{"compound": "CN3NbW3", "space_group": "P-6m2, #187", "method": "PET-OMAD-S (machine-learned potential)", "remark": "without LO-TO splitting", "highest phonon wavenumber at q = 0 (without LO–TO splitting) [cm⁻¹]": 642}
{"compound": "CsHSe", "space_group": "P-1, #2", "method": "GGA-PBEsol", "mean atomic volume [Å3/atom]": 32}
{"compound": "MgPt2SrZr", "space_group": "I-4m2, #119", "method": "DFT-LDA", "density of states within about 0.2 eV of the Fermi energy [states/eV per atom]": 0.794}
{"compound": "Cs4PbSb4Sn3", "space_group": "P3m1, #156", "method": "SevenNet-0 (machine-learned potential)", "remark": "without LO-TO splitting", "highest phonon wavenumber at q = 0 (without LO–TO splitting) [cm⁻¹]": 130}
{"compound": "MnV2", "space_group": "I4/mmm, #139", "system": "under biaxial strain of -1% in the (110) plane", "method": "PET-OMat-S (machine-learned potential)", "remark": "without LO-TO splitting", "highest phonon wavenumber at q = 0 (without LO–TO splitting) [cm⁻¹]": 365}
{"compound": "Cs6B2S5O", "space_group": "Pm", "method": "r²SCAN+D3(BJ)", "ΔH_mix relative to Cs3BO3 (P63/m) and Cs3BS3 (P63/m) [meV atom⁻¹]": 1.667}
{"compound": "Ga2Zr", "space_group": "P6/mmm, #191", "system": "applied [0001]–[11-20] shear of +4.5%", "method": "r²SCAN+SOC", "density of states within about 0.2 eV of the Fermi energy [states/eV per atom]": 0.171, "energy relative to the unstrained structure [meV atom⁻¹]": 9.426, "shearing stress (τ) [GPa]": 3.782}
{"compound": "S5SeSr6", "space_group": "C2/m, #12", "method": "r²SCAN+D3(BJ)-ATM", "E_f [eV per atom]": -2.5}
{"compound": "Al3Hf2Ir", "space_group": "R-3m, #166", "method": "OFR2", "E_f [eV per atom]": -0.7}
{"compound": "Cu3La2Ru", "space_group": "R-3m, #166", "method": "r2SCAN meta-GGA", "mean atomic volume [Å3/atom]": 18}
{"compound": "PtTiZn", "space_group": "P4/nmm, #129", "method": "r²SCAN+SOC", "density of states within about 0.2 eV of the Fermi energy [states/eV per atom]": 0.530}
{"compound": "N2Sn2Sr", "space_group": "R-3m, #166", "method": "SevenNet-l3i5+D3(BJ) (machine-learned potential)", "remark": "doubtful: it relaxed to a cell whose proportions differ from the given one's by over 8%", "E_f [eV per atom]": -0.4}
{"compound": "Au3C6LiNa2", "space_group": "R32, #155", "method": "r2SCAN meta-GGA", "E_f [eV per atom]": 0.2}
{"compound": "Se2SnTe2Zn2", "space_group": "P2, #3", "system": "at 4 gigapascals", "method": "r2SCAN meta-GGA", "lowest q = 0 optical phonon frequency ν_opt (minus sign if imaginary) [cm⁻¹]": 50.28}
{"compound": "CdPbF6", "space_group": "R-3", "system": "-1.5% biaxial strain in the (0001) plane", "method": "OFR2", "energy relative to the unstrained structure [meV atom⁻¹]": 0.946, "average in-plane stress (σxx + σyy)/2 (tensile > 0) [GPa]": -0.418}
{"compound": "RhPt2Zn", "space_group": "P4/mmm", "method": "GGA-PBEsol", "bulk modulus K [GPa]": 244}
{"compound": "LaAgZnGa2", "space_group": "I-4m2", "method": "PET-OMat-S (machine-learned potential)", "elastic constant C44 [GPa]": 43.86, "VRH Poisson's ratio": 0.284, "speed of sound (longitudinal, polycrystalline) [km/s]": 4.044, "transverse elastic wave velocity in the polycrystal [km/s]": 2.220, "Debye temperature from elastic constants [K]": 267.9}
{"compound": "hexagonal WC", "space_group": "P-6m2", "system": "+2.4% uniaxial strain along [0001], other dimensions held", "method": "rev-vdW-DF2", "density of states within about 0.2 eV of the Fermi energy [states/eV per atom]": 0.129, "energy relative to the unstrained structure [meV atom⁻¹]": 17.29, "axial stress under uniaxial loading (tensile positive) [GPa]": 21.70}
{"compound": "MgO4Ru", "space_group": "Pnc2, #30", "system": "under biaxial strain of +0.8% in the (001) plane", "method": "DFT-LDA", "density of states within about 0.4 eV of the Fermi energy [states/eV per atom]": 0.600, "energy relative to the unstrained structure [meV atom⁻¹]": 0.810, "average in-plane stress (σxx + σyy)/2 (tensile > 0) [GPa]": 2.004}
{"compound": "Sn3Si2Ge", "space_group": "Imm2", "method": "DFT-LDA", "lowest q = 0 optical phonon frequency ν_opt (minus sign if imaginary) [cm⁻¹]": 63.93}
{"compound": "AuCs2H5", "space_group": "I4mm, #107", "method": "GGA-PBEsol", "elastic constant C13 [GPa]": 9.00, "elastic constant C33 [GPa]": 18.44, "elastic constant C44 [GPa]": 5.28, "VRH Poisson's ratio": 0.312, "speed of sound (longitudinal, polycrystalline) [km/s]": 2.063, "transverse elastic wave velocity in the polycrystal [km/s]": 1.079}
{"compound": "Pb3S4Sn", "space_group": "C2/m, #12", "system": "under biaxial strain of +0.75% in the (001) plane", "method": "r2SCAN meta-GGA", "theoretical Eg^dir [eV]": 0.367}
{"compound": "AlSb", "space_group": "P4_2/mnm, #136", "system": "uniaxially strained by -1.5% along [110]", "experimental value": "unstrained AlSb (F-43m): volume = 28.86 Å³/atom (diffraction)", "method": "SCAN+rVV10", "mean atomic volume [Å3/atom]": 31}
{"compound": "KCd2InSe2S2", "space_group": "Fmm2", "method": "GGA-PBEsol", "mean atomic volume [Å3/atom]": 28}
{"compound": "CuF3", "space_group": "R-3c, #167", "system": "under biaxial strain of +2.4% in the (10-10) plane", "method": "WC", "mean atomic volume [Å3/atom]": 11}
{"compound": "In4SSe", "space_group": "C2/m, #12", "system": "under biaxial strain of +2% in the (001) plane", "method": "GGA-PBEsol", "density of states within about 0.2 eV of the Fermi energy [states/eV per atom]": 0.314, "energy relative to the unstrained structure [meV atom⁻¹]": 1.891, "average in-plane stress (σxx + σyy)/2 (tensile > 0) [GPa]": 0.558}
{"compound": "CaIr3Ti2", "space_group": "P4/mmm, #123", "method": "vdW-DF", "density of states within about 0.4 eV of the Fermi energy [states/eV per atom]": 0.631}
{"compound": "BaIrNiZn", "space_group": "R3m, #160", "method": "GGA-PBEsol", "lowest q = 0 optical phonon frequency ν_opt (minus sign if imaginary) [cm⁻¹]": 51.07, "phonon contribution to the basal-plane electrical resistivity at 300 K [μΩ cm]": 26.82, "e-ph resistivity at 300 K (I ∥ c) [μΩ cm]": 80.69, "λ": 0.434, "mean free path of electrons at 300 K [nm]": 6.821}
{"compound": "rock-salt InAs", "space_group": "Fm-3m", "system": "+2% biaxial strain in the (001) plane", "experimental value": "unstrained InAs (F-43m): highest zone-centre phonon = 217 cm⁻¹ (at room temperature, by Raman scattering)", "method": "GFN1-xTB (tight binding)", "remark": "without LO-TO splitting", "highest phonon wavenumber at q = 0 (without LO–TO splitting) [cm⁻¹]": 211}
{"compound": "AsPt", "space_group": "P-3m1, #164", "method": "HSE12s", "theoretical bandgap [eV]": 0.0}
{"compound": "Cu2Pd", "space_group": "C2/m, #12", "system": "uniaxially strained by -1.2% along [100]", "method": "HSE06 hybrid DFT", "mean atomic volume [Å3/atom]": 13}
{"compound": "AuCd2Ga", "space_group": "R3m, #160", "method": "HSE06 hybrid DFT", "E_f [eV per atom]": 0.0}